crystal  symmetry  system  functional  result  experiment
GeO2  P42/mnm  temperature: 300  Boltzmann equation in PET-MAD, on a structure that the potential relaxed and DFT didn't  direction-averaged lattice thermal conductivity at 300 K from the phonon BTE with a machine-learning interatomic potential 44.15 W/m-K; lattice thermal conductivity along the most conductive direction at 300 K from the Boltzmann transport equation with a machine-learned potential 58.33 W/m-K; κ_L along the lowest-κ direction at 300 K (MLIP, BTE) 37.07 W/m-K; ratio of maximum to minimum directional lattice thermal conductivity at 300 K from the Boltzmann transport equation with a machine learning interatomic potential 1.57; average isotopically pure lattice thermal conductivity at 300 K (BTE, machine-learning potential) 46.58 W/m-K; MLIP-predicted mean relative line width of the phonon modes at 300 K from the Peierls-Boltzmann equation 0.87 %  GeO2 (P42/mnm): thermal conductivity 52.9 W/(m K) (film, 1100 nm, along c, 300 K, time-domain thermoreflectance)
LiInSi  F-43m  temperature: 300  Boltzmann equation in PET-MAD, on a structure that the potential relaxed and DFT didn't  direction-averaged lattice thermal conductivity at 300 K from the phonon BTE with a machine-learning interatomic potential 10.60 W/m-K; lattice thermal conductivity along the most conductive direction at 300 K from the Boltzmann transport equation with a machine-learned potential 10.60 W/m-K; κ_L along the lowest-κ direction at 300 K (MLIP, BTE) 10.60 W/m-K; ratio of maximum to minimum directional lattice thermal conductivity at 300 K from the Boltzmann transport equation with a machine learning interatomic potential 1.00; average isotopically pure lattice thermal conductivity at 300 K (BTE, machine-learning potential) 10.68 W/m-K; MLIP-predicted mean relative line width of the phonon modes at 300 K from the Peierls-Boltzmann equation 1.67 %  -
LiNbO2  P63/mmc  temperature: 300, grain: 20  Boltzmann equation in PET-MAD, on a structure that the potential relaxed and DFT didn't  direction-averaged lattice thermal conductivity at 300 K from the phonon BTE with a machine-learning interatomic potential 13.46 W/m-K; lattice thermal conductivity along the most conductive direction at 300 K from the Boltzmann transport equation with a machine-learned potential 17.83 W/m-K; κ_L along the lowest-κ direction at 300 K (MLIP, BTE) 4.71 W/m-K; ratio of maximum to minimum directional lattice thermal conductivity at 300 K from the Boltzmann transport equation with a machine learning interatomic potential 3.79; average isotopically pure lattice thermal conductivity at 300 K (BTE, machine-learning potential) 13.54 W/m-K; MLIP-predicted mean relative line width of the phonon modes at 300 K from the Peierls-Boltzmann equation 2.19 %  -
chalcopyrite MgGeSb2  -  temperature: 300  Boltzmann equation in PET-MAD, on a structure that the potential relaxed and DFT didn't  direction-averaged lattice thermal conductivity at 300 K from the phonon BTE with a machine-learning interatomic potential 7.08 W/m-K; lattice thermal conductivity along the most conductive direction at 300 K from the Boltzmann transport equation with a machine-learned potential 7.19 W/m-K; κ_L along the lowest-κ direction at 300 K (MLIP, BTE) 7.03 W/m-K; ratio of maximum to minimum directional lattice thermal conductivity at 300 K from the Boltzmann transport equation with a machine learning interatomic potential 1.02; average isotopically pure lattice thermal conductivity at 300 K (BTE, machine-learning potential) 7.17 W/m-K; MLIP-predicted mean relative line width of the phonon modes at 300 K from the Peierls-Boltzmann equation 0.96 %  -
Li2NiO3  C2/m  temperature: 300  Boltzmann equation in PET-MAD, on a structure that the potential relaxed and DFT didn't  direction-averaged lattice thermal conductivity at 300 K from the phonon BTE with a machine-learning interatomic potential 11.55 W/m-K; lattice thermal conductivity along the most conductive direction at 300 K from the Boltzmann transport equation with a machine-learned potential 14.67 W/m-K; κ_L along the lowest-κ direction at 300 K (MLIP, BTE) 6.76 W/m-K; ratio of maximum to minimum directional lattice thermal conductivity at 300 K from the Boltzmann transport equation with a machine learning interatomic potential 2.17; average isotopically pure lattice thermal conductivity at 300 K (BTE, machine-learning potential) 11.79 W/m-K; MLIP-predicted mean relative line width of the phonon modes at 300 K from the Peierls-Boltzmann equation 2.61 %  -
Tb5O4F7  Pc  temperature: 300  Boltzmann equation in PET-OMat, on a structure that the potential relaxed and DFT didn't  direction-averaged lattice thermal conductivity at 300 K from the phonon BTE with a machine-learning interatomic potential 1.88 W/m-K; lattice thermal conductivity along the most conductive direction at 300 K from the Boltzmann transport equation with a machine-learned potential 2.45 W/m-K; κ_L along the lowest-κ direction at 300 K (MLIP, BTE) 1.56 W/m-K; ratio of maximum to minimum directional lattice thermal conductivity at 300 K from the Boltzmann transport equation with a machine learning interatomic potential 1.57; average isotopically pure lattice thermal conductivity at 300 K (BTE, machine-learning potential) 1.88 W/m-K; MLIP-predicted mean relative line width of the phonon modes at 300 K from the Peierls-Boltzmann equation 3.70 %  -
Zn2W3O8  P63mc  temperature: 300  Boltzmann equation in PET-MAD, on a structure that the potential relaxed and DFT didn't  direction-averaged lattice thermal conductivity at 300 K from the phonon BTE with a machine-learning interatomic potential 12.14 W/m-K; lattice thermal conductivity along the most conductive direction at 300 K from the Boltzmann transport equation with a machine-learned potential 14.74 W/m-K; κ_L along the lowest-κ direction at 300 K (MLIP, BTE) 6.96 W/m-K; ratio of maximum to minimum directional lattice thermal conductivity at 300 K from the Boltzmann transport equation with a machine learning interatomic potential 2.12; average isotopically pure lattice thermal conductivity at 300 K (BTE, machine-learning potential) 12.31 W/m-K; MLIP-predicted mean relative line width of the phonon modes at 300 K from the Peierls-Boltzmann equation 1.07 %  -
BaCdTe2  C2/c  temperature: 300  Boltzmann equation in PET-MAD, on a structure that the potential relaxed and DFT didn't  direction-averaged lattice thermal conductivity at 300 K from the phonon BTE with a machine-learning interatomic potential 0.34 W/m-K; lattice thermal conductivity along the most conductive direction at 300 K from the Boltzmann transport equation with a machine-learned potential 0.41 W/m-K; κ_L along the lowest-κ direction at 300 K (MLIP, BTE) 0.29 W/m-K; ratio of maximum to minimum directional lattice thermal conductivity at 300 K from the Boltzmann transport equation with a machine learning interatomic potential 1.43; average isotopically pure lattice thermal conductivity at 300 K (BTE, machine-learning potential) 0.34 W/m-K; MLIP-predicted mean relative line width of the phonon modes at 300 K from the Peierls-Boltzmann equation 5.41 %  -
LiBaYMg2Ag2Sb4  P21/m  temperature: 300  Boltzmann equation in PET-MAD, on a structure that the potential relaxed and DFT didn't  direction-averaged lattice thermal conductivity at 300 K from the phonon BTE with a machine-learning interatomic potential 0.86 W/m-K; lattice thermal conductivity along the most conductive direction at 300 K from the Boltzmann transport equation with a machine-learned potential 1.03 W/m-K; κ_L along the lowest-κ direction at 300 K (MLIP, BTE) 0.60 W/m-K; ratio of maximum to minimum directional lattice thermal conductivity at 300 K from the Boltzmann transport equation with a machine learning interatomic potential 1.73; average isotopically pure lattice thermal conductivity at 300 K (BTE, machine-learning potential) 0.86 W/m-K; MLIP-predicted mean relative line width of the phonon modes at 300 K from the Peierls-Boltzmann equation 4.88 %  -
V4O9  Pc  temperature: 300  Boltzmann equation in PET-OMat, on a structure that the potential relaxed and DFT didn't  direction-averaged lattice thermal conductivity at 300 K from the phonon BTE with a machine-learning interatomic potential 1.32 W/m-K; average isotopically pure lattice thermal conductivity at 300 K (BTE, machine-learning potential) 1.32 W/m-K; MLIP-predicted mean relative line width of the phonon modes at 300 K from the Peierls-Boltzmann equation 2.87 %; coherence (tunnelling) conductivity normalised to total κ_L at 300 K (BTE, MLIP force constants) 27.72 %; Γ_4ph/Γ_total of heat-carrying modes (300 K, BTE, ML potential) 22.3 %; Λ_50 at 300 K (phonon BTE, MLIP) 7.9 nm  -
Cs8Tl3Pb2Bi3O12  R3  temperature: 300  Boltzmann equation in PET-MAD, on a structure that the potential relaxed and DFT didn't  direction-averaged lattice thermal conductivity at 300 K from the phonon BTE with a machine-learning interatomic potential 0.61 W/m-K; lattice thermal conductivity along the most conductive direction at 300 K from the Boltzmann transport equation with a machine-learned potential 0.62 W/m-K; κ_L along the lowest-κ direction at 300 K (MLIP, BTE) 0.58 W/m-K; ratio of maximum to minimum directional lattice thermal conductivity at 300 K from the Boltzmann transport equation with a machine learning interatomic potential 1.07; average isotopically pure lattice thermal conductivity at 300 K (BTE, machine-learning potential) 0.61 W/m-K; MLIP-predicted mean relative line width of the phonon modes at 300 K from the Peierls-Boltzmann equation 6.85 %  -
SnS  Ama2  temperature: 300  Boltzmann equation in PET-MAD, on a structure that the potential relaxed and DFT didn't  direction-averaged lattice thermal conductivity at 300 K from the phonon BTE with a machine-learning interatomic potential 2.05 W/m-K; lattice thermal conductivity along the most conductive direction at 300 K from the Boltzmann transport equation with a machine-learned potential 3.23 W/m-K; κ_L along the lowest-κ direction at 300 K (MLIP, BTE) 0.67 W/m-K; ratio of maximum to minimum directional lattice thermal conductivity at 300 K from the Boltzmann transport equation with a machine learning interatomic potential 4.81; average isotopically pure lattice thermal conductivity at 300 K (BTE, machine-learning potential) 2.07 W/m-K; MLIP-predicted mean relative line width of the phonon modes at 300 K from the Peierls-Boltzmann equation 4.50 %  SnS (Pnma): thermal conductivity 1.23 W/(m K) (polycrystal, 295 K, less the electrons' part, laser flash)